Calculated properties

When ScInN2 (P3m1, no. 156) (+1.5% biaxial strain in the (0001) plane, other dimensions held) is calculated with DFT (PBE), the strain energy is 6.534 meV atom⁻¹ and the average in-plane normal stress (+ tensile, − compressive) is 4.356 GPa.

We ran DFT (PBE) on ZnGeN2 (P3m1, no. 156) and found that its min. optical phonon freq. at Γ (imag. as negative) is 118.9 cm^-1.

We ran RPBE on NaLiI6O16 (P-4, no. 81) (-0.8% biaxial strain in the (100) plane) (remark: doubtful: the cells may differ in a second way, such as a distortion that only some of them made, so their differences needn't come from the stated change) and found that its calculated band gap is 2.93 eV.

We ran DFT-LDA on a 2D sheet of SnGeS4 (on the lattice of SnGeSe4) and found that its calculated E_g^dir is 1.077 eV.

We ran PET-OMat-S (machine-learned potential) on CoPdSi2 (P4/mmm, no. 123) and found that its elastic stiffness c44 is 17.75 GPa, its Poisson's ratio ν_H in the Hill approximation is 0.431, its polycrystalline longitudinal elastic wave velocity v_l is 5.173 km s⁻¹, its polycrystalline shear wave velocity is 1.798 km s⁻¹ and its θ_D from the mean sound velocity is 262.4 K.

We ran r2SCAN+rVV10 on TaSbMo2O11 (R3m, no. 160) (remark: doubtful) and found that its average electron effective mass is 1.54 m_0.

We ran DFT (PBEsol) on rutile NbO2 and found that its average volume per atom is 11.7 Å3/atom. Measurements on NbO2 (I41/a) find a volume of 11.69 Å³/atom (diffraction).

When SnSi4C2Ge3 (Cm) is calculated with SevenNet-l3i5 (machine-learned potential) (remark: without LO-TO splitting), the maximum zone-center phonon frequency (no LO-TO splitting) is 808 cm^-1.

We ran TPSS on rocksalt EuS (+1.6% uniaxial strain along [111]) (remark: doubtful) and found that its mean density of states in a window of roughly ±0.2 eV centred on E_F is 0.819 states/eV per atom and its spin polarization near E_F is 83.61 %.

We ran r2SCAN meta-GGA on rocksalt KF (+2.4% biaxial strain in the (001) plane) and found that its calculated band gap is 6.67 eV. In experiments on unstrained KF (Fm-3m), the band gap is 10.9 eV.

When Zr2MnCoSe2 (R3m, no. 160) (-3% biaxial strain in the (0001) plane) is calculated with DFT (PBE), the unit-cell parameter a is 4.035 Å, the c is 20.90 Å, the mass density is 7.678 g cm⁻³, the mean NN distance is 2.486 Å, the minimum first-shell coordination distance d_min of Zr is 2.507 Å and the longest Zr–X distance (X = first-shell neighbor) is 2.875 Å.

When NbWTe4 (P-6m2) (+1% uniaxial strain along [1-100], other dimensions held) is calculated with DFT (PBE), the mean density of states in a window of roughly ±0.2 eV centred on E_F is 0.535 states/eV per atom.

When TaWSi4 (Cmmm) is calculated with RPBE, the mean density of states in a window of roughly ±0.2 eV centred on E_F is 0.227 states/eV per atom.

We ran DFT (PBEsol) on Ti2TaVSi4 (Pmmm, no. 47) (-1.2% uniaxial strain along [100]) and found that its average volume per atom is 14.0 Å3/atom.

When Ba2RuSnO6 (P4/mmm, no. 123) is calculated with DFT (PBE) (remark: doubtful), the magnetic moment per atom is 0.20 Bohr magnetons per atom.

We ran EAM (force field) on CoAgCu3 (Imm2, no. 44) (-1.5% uniaxial strain along [010]) (remark: doubtful: it relaxed to a cell whose proportions differ from the given one's by over 8%) and found that its average volume per atom is 13.1 Å3/atom.

We ran r2SCAN meta-GGA on W3Re7 (P3m1, no. 156) and found that its ΔH_f is 0.18 eV per atom.

When WMoO6 (P21) is calculated with r2SCAN meta-GGA, the minimum first-shell coordination distance d_min of W is 1.771 Å and the longest W–X distance (X = first-shell neighbor) is 2.168 Å.

When HfTi3Si4 (Pmmm) (at 5 GPa) is calculated with r2SCAN meta-GGA, the longest Hf–X distance (X = first-shell neighbor) is 2.886 Å and the volume change is -3.570 %.

When InAl2As2Sb (Imm2, no. 44) is calculated with MACE-MPA-0+D3(BJ) (machine-learned potential), the average volume per atom is 26.1 Å3/atom.

When ZrWO5 (I4mm) is calculated with r2SCAN+rVV10, the calculated E_g^dir is 1.810 eV.

We ran DFT (PBEsol) on HfTa2NbN4 (P-6m2, no. 187) (P-6m2 order with 20% unlike pairs) and found that its mass density is 13.45 g cm⁻³, its mean NN distance is 2.196 Å, its unit-cell parameter a is 2.982 Å and its c is 22.11 Å.

When wurtzite AlN (P63mc) is calculated with HSE06@PBE, the calculated band gap is 5.39 eV. Experiment gives AlN (P63mc) a band gap of 6.2 eV (wurtzite, 300 K, direct).

When Al2CS (R3m, no. 160) is calculated with MACE-MPA-0 (machine-learned potential), the elastic stiffness c44 is 39.20 GPa.

When Mn2Al2PbSn (P4mm, no. 99) (on the lattice of Mn2Al2PbGe) is calculated with MS2, the calculated band gap is 0.00 eV.

When TiTaCo6 (P4/mmm, no. 123) is calculated with DFT (PBEsol), the mean density of states in a window of roughly ±0.2 eV centred on E_F is 1.068 states/eV per atom.

We ran DFT (PBE) on GeHf5N8 (I-4, no. 82) (-2% biaxial strain in the (001) plane) and found that its average in-plane normal stress (+ tensile, − compressive) is -2.040 GPa.

When Ga3NAs2 (I-4m2, no. 119) is calculated with DFT (PBE), the bulk modulus B is 80 GPa.

We ran DFT (PBEsol) on GeSi5N8 (Pm, no. 6) (+2.4% biaxial strain in the (010) plane) and found that its unit-cell parameter a is 7.880 Å, its b lattice parameter is 2.920 Å, its c is 7.917 Å, its mass density is 3.413 g cm⁻³, its mean NN distance is 1.767 Å and its minimum first-shell coordination distance d_min of N is 1.748 Å.

We ran DFT (PBEsol) on a 2D sheet of Mo2ReS5Se (+1.6% biaxial strain in its plane) (remark: doubtful) and found that its work function φ is 4.19 eV.

We ran GFN1-xTB (tight binding) on SiC (R3m) (remark: doubtful: it relaxed to a cell whose proportions differ from the given one's by over 8%) and found that its average volume per atom is 12.2 Å3/atom. In the lab, SiC (P3m1) shows a volume of 10.35 Å³/atom (diffraction).

We ran LAK on TaNbN2 (Pmm2, no. 25) and found that its mean density of states in a window of roughly ±0.2 eV centred on E_F is 0.031 states/eV per atom.